Computed values

r²SCAN+rVV10 gives HfZr$_{3}$Se$_{8}$ (hafnium zirconium selenide) (P$\bar{4}$m2, #115) an average volume per atom of 23.8 Å³ per atom.
DFT-LDA gives Ba$_{2}$ZrPbO$_{6}$ (barium zirconium lead oxide) (P4/mmm, #123) an average volume per atom of 14.6 Å³ per atom.
rigid-ion Morse (force field) predicts that Mg$_{3}$Mn$_{4}$O$_{7}$ (magnesium manganese oxide) (Immm, #71) has an average volume per atom of 10.3 Å³ per atom.
MACE-MPA-0 (machine-learned potential) gives the Zr-Cu-Hg compound ZrCu$_{2}$Hg (Fm$\bar{3}$m, #225) an average volume per atom of 16.5 Å³ per atom.
PET-MAD-S 1.6 (machine-learned potential) predicts that Pb$_{2}$TiSnO$_{6}$ (lead titanium tin oxide) (Fm$\bar{3}$m, #225) has an average volume per atom of 12.9 Å³ per atom.
rigid-ion Morse (force field) predicts that GeSn3O8 (C2/m) has an average volume per atom of 11.3 Å³ per atom.
MACE-MPA-0 (machine-learned potential) predicts that Ni$_{3}$Sb$_{2}$PBr (C2, #5) (+2.25% uniaxial strain along [100]) has an average volume per atom of 18.8 Å³ per atom.
LAK predicts that cubic LaFeO$_{3}$ (Pm$\bar{3}$m, #221) (remark: doubtful) has an average volume per atom of 12.4 Å³ per atom. When LaFeO3 (Pnma) is measured, the volume is 12.14 Å³/atom (275 K, diffraction).
DFT-LDA gives NiZn (P-6m2) an average volume per atom of 11.3 Å³ per atom. Experimentally, NiZn (Pm-3m) has a volume of 12.30 Å³/atom (diffraction).
PET-OMat-S (machine-learned potential) gives V$_{3}$CrO$_{8}$ (vanadium chromium oxide) (C2/m, #12) (+1.5% biaxial strain in the (100) plane) an average volume per atom of 10.4 Å³ per atom.
MACE-MPA-0 (machine-learned potential) gives Sc$_{2}$O$_{3}$ (scandium oxide) (R$\bar{3}$c, #167) (at 6 GPa) an average volume per atom of 11.5 Å³ per atom. In experiments on Sc2O3 (Ia-3) at ambient pressure, the volume is 11.89 Å³/atom (296 K, diffraction).
DFT-LDA gives InSb (indium antimonide) (P4/nmm, #129) an average volume per atom of 27.4 Å³ per atom. In the lab, InSb (F-43m) shows a volume of 34.12 Å³/atom (diffraction).